Simulation summary

Calculations on AlS in R-3m, no. 166 (temperature: 300) with Boltzmann equation in r2SCAN+rVV10 yield a mean lattice thermal conductivity at 300 K by the Boltzmann equation in r2SCAN of 30.23 W/(m K), a lattice thermal conductivity in r2SCAN with dispersion forces at 300 K in the worst direction of 2.99 W/(m K), a ratio of the best direction's lattice thermal conductivity to the worst's at 300 K by the Boltzmann equation in r2SCAN of 14.67, a mean width of the phonons, as a share of their frequency, in r2SCAN with dispersion forces at 300 K of 0.6 % and a share of the lattice thermal conductivity that is tunnelling between modes at 300 K by the Boltzmann equation in r2SCAN of 0.14 %.

Calculations on the (110) surface of Rb2BrCl5 in Pmc21 with r2SCAN+rVV10 yield a surface energy of 0.2 J/m².

With Boltzmann equation in r2SCAN, we obtain for HfSnO4 in P2/c, no. 13 (temperature: 300) a mean lattice thermal conductivity at 300 K by the Boltzmann equation in r2SCAN of 15.79 W/(m K), a lattice thermal conductivity in r2SCAN at 300 K in the worst direction of 12.5 W/(m K), a ratio of the best direction's lattice thermal conductivity to the worst's at 300 K by the Boltzmann equation in r2SCAN of 1.44, a mean width of the phonons, as a share of their frequency, at 300 K by the Boltzmann equation in r2SCAN of 1.09 % and a share of the lattice thermal conductivity that is tunnelling between modes at 300 K by the Boltzmann equation in r2SCAN of 2.00 %.

With r2SCAN+U, we obtain for Mo(SO4)S in P4/nmm an energy of formation of -1.3 eV per atom.

Calculations on the LiIn2Ga4(3 1 1) surface in Fmmm, no. 69 with r2SCAN yield a surface energy of 0.6 J/m².

Calculations on HgBe3F6 in Cm with r2SCAN+rVV10 yield a volume of 15 Å³ per atom.

Calculations on K2GdScS4 in P2/m, no. 10 with Meep, on r2SCAN with the gap of HSE06 yield a wire-grid extinction ratio at 193 nm of 45.3 dB and a wire-grid transmittance at 193 nm of 28 %.

Calculations on (C2H6)(CH4)(HCl)2(PCl2F) in P1, no. 1 with r2SCAN+rVV10 yield an energy of formation of -0.5 eV per atom.

Calculations on Sc2SCl2 in P-3m1, no. 164 with r2SCAN yield a bulk modulus of 26 GPa.

Calculations on Li2VO2 in P-3m1, no. 164 with r2SCAN yield a density of 3.73 g/cm³, an energy above competing phases of 100 meV/atom and a cohesive energy of 4.77 eV/atom.

Calculations on the Co7ZnB4(0 1 2) surface in Amm2, no. 38 with r2SCAN yield a surface energy of 2.6 J/m².

Calculations on SrCaCo2N2 in Pmmm with r2SCAN yield a shear modulus of 56 GPa and a Young's modulus of 140 GPa.

With r2SCAN, we obtain for Ga2TaNb3O12 in Cmmm, no. 65 a density of 6.56 g/cm³, an energy above competing phases of 19 meV/atom and a cohesive energy of 6.39 eV/atom.

Calculations on YBiO3 in R3c, no. 161 with HSE06 yield a theoretical band gap of 4.5 eV. Experiment gives YBiO3 (defective fluorite-type cubic, Fm-3m) a smallest direct gap of 3.6 eV (film, spectroscopic ellipsometry and optical transmission).

With HSEsol, we obtain for BiZrNbO6 in Pna2_1, no. 33 a static permittivity of 69.

With HSE06, we obtain for PbTiO3 in R3m, no. 160 a volume of 12 Å³ per atom. Experimentally, PbTiO3 (P4mm) has a volume of 12.68 Å³/atom (298 K, diffraction).

With r2SCAN, we obtain for ScNi2B2C in I4/mmm, no. 139 a bulk modulus of 211 GPa.

Calculations on ZnGaAlGeN4 in I-4, no. 82 (temperature: 300) with r2SCAN yield a lattice thermal conductivity in its best direction at 300 K by the Boltzmann equation in r2SCAN of 74.73 W/(m K), a mean lattice thermal conductivity with one isotope of each element at 300 K by the Boltzmann equation in r2SCAN of 76.58 W/(m K), a share of the heat-carrying phonons' scattering that is by four-phonon collisions at 300 K by the Boltzmann equation in r2SCAN of 2.6 %, a free path beyond which half of the heat is carried at 300 K by the Boltzmann equation in r2SCAN of 410.7 nm, a lattice thermal conductivity along a at 300 K by the Boltzmann equation in r2SCAN of 68.28 W/(m K) and a lattice thermal conductivity along b at 300 K by the Boltzmann equation in r2SCAN of 68.28 W/(m K).

With r2SCAN, we obtain for MgAl in Pmma, no. 51 a volume of 19 Å³ per atom.

With HSE06, we obtain for SrMn3O4 in P2/m a theoretical least direct gap of 2.60 eV, a density of 5.31 g/cm³ and an energy above competing phases of 133 meV/atom.

Calculations on CdGa2O4 in R3m, no. 160 with PBEsol yield a shear modulus of 52 GPa and a Young's modulus of 140 GPa.

With r2SCAN, we obtain for Li4LuSc3C2O4 in R3m, no. 160 (remark: without LO-TO splitting) a top optical phonon of 703 cm⁻¹.

Calculations on Ta3N4 in I-4m2, no. 119 with r2SCAN+rVV10 yield a net moment of 0.0 μB per atom.

With r2SCAN, we obtain for AlGe2 in Pmma, no. 51 a density of 4.55 g/cm³, an energy above competing phases of 97 meV/atom, a cohesive energy of 3.69 eV/atom and a states at Fermi level of 0.16 per eV per atom.

Calculations on LiIrSe2 in R-3m, no. 166 with r2SCAN+rVV10 yield a bulk modulus of 66 GPa.

Calculations on Sr2HgSbO6 in C2/m, no. 12 with r2SCAN+rVV10 yield an energy of formation of -2.0 eV per atom.

With r2SCAN+DMFT at 600 K with no U on the anions, paramagnetic, we obtain for SrGd3Ti4O12 in Pm, no. 6 (double counting: following, bands: r2scan, kelvin: 600, wavelength: 5000) an energy of the lowest plasmon by DMFT, for the best-conducting or the mean polarisation of 1.18 eV.

With AMSET without the carriers' screening of phonons (r2SCAN's bands fitted to HSE06's, with spin-orbit coupling), we obtain for Ag3TaTe4 in P-43m, no. 215 (temperature: 300, bands: hse06, carriers: holes, doping: 19) a mobility of holes at 300 K by AMSET of 170 cm²/(V s), a mobility of holes at 300 K by AMSET along the second-best axis of 170 cm²/(V s), a share of polar phonons in the pure crystal's scattering of holes at 300 K of 90 %, a rate at which polar phonons scatter holes in the pure crystal at 300 K of 17.8 per ps, a mobility with 10¹⁹ holes per cm³ at 300 K by AMSET of 92 cm²/(V s) and a conductivity with 10¹⁹ holes per cm³ at 300 K by AMSET of 147 S/cm.

Calculations on In4Se5 in P-3m1 with r2SCAN yield a bulk modulus of 29 GPa.

With r2SCAN's bands fitted to HSE06's (without spin-orbit coupling), we obtain for 2H-WTe2 in P6_3/mmc, no. 194 (temperature: 900, bands: hse06, carriers: electrons, doping: 19) a band gap of the bands used, in HSE06 of 1.41 eV.

With r2SCAN, we obtain for Cd5Te4S in R3m, no. 160 a density of 5.54 g/cm³, an energy above competing phases of 33 meV/atom and a cohesive energy of 2.32 eV/atom.

Calculations on Co3ScO6 in C2/m, no. 12 with r2SCAN yield a density of 5.33 g/cm³, an energy above competing phases of 37 meV/atom and a cohesive energy of 5.45 eV/atom.